Simulation summary

When C10H14MgN4O8 [P-1] is calculated with HSE06+D3, the unit cell dimension a is 5.252 Å, the unit-cell edge length b is 7.293 Å, the lattice constant c is 9.515 Å, the D_calc is 1.664 g/cm3, the mean nearest-neighbour distance is 1.140 Å and the minimum first-shell coordination distance d_min of N is 1.313 Å.
We ran r2SCAN on Mg2Hg2ZnSe5 [I-4m2] and found that its calculated bandgap is 0.83 eV.
We ran PET-MAD-S 1.6+D3(BJ) (machine-learned potential) on C23H25NO4 [P-1] and found that its volume is 9.3 Å³/atom. When C23H25NO4 (P-1) is measured, the volume is 9.66 Å³/atom (173 K, diffraction).
We ran PBEsol on LiAgCrO4 [I-4] and found that its threshold energy for strong absorption (10 per micrometer) is 1.812 eV, its reflectance at 589 nm is 31.09 %, its real part of the complex refractive index at 589 nm is 3.030, its 589 nm extinction coefficient is 1.161, its real part of the complex refractive index at 193 nm is 1.749 and its 193 nm extinction coefficient is 1.031.
When AgTi7 [Fm-3m] is calculated with RPA@r²SCAN, the formation energy per atom is 0.10 eV per atom.
We ran PBEsol on MgVF6 [C2/m] (+2% biaxial strain in the (100) plane, other dimensions held) (remark: doubtful: the gap is so narrow that the bands may be crossed or inverted) and found that its calculated bandgap is 0.03 eV.
We ran PBEsol on La2Ir3CuGa4 [P-4m2] (+2% biaxial strain in the (110) plane) and found that its average DOS within approximately ±0.2 eV of the Fermi level is 0.693 states/eV per atom, its strain energy Es is 3.690 meV atom⁻¹ and its average in-plane stress (tensile positive) is 1.652 GPa.
When Li2SnGeS4 [Cm] is calculated with HSE06, the volume is 21.6 Å³/atom.
We ran r2SCAN on Ba2Ir2Al7Sn [P2/m] and found that its average DOS within approximately ±0.4 eV of the Fermi level is 0.250 states/eV per atom.
We ran TM on Y2Mo2O7 pyrochlore and found that its net spin moment is 0.36 μB/atom.
We ran r2SCAN on VN [I41md] and found that its B0 is 356 GPa. In experiments on VN (Fm-3m), the bulk modulus is 267.7 GPa (film, from elastic constants measured by line-focus acoustic microscopy).
We ran r2SCAN on LiIn2GaI4 [P2/m] and found that its volume is 36.7 Å³/atom.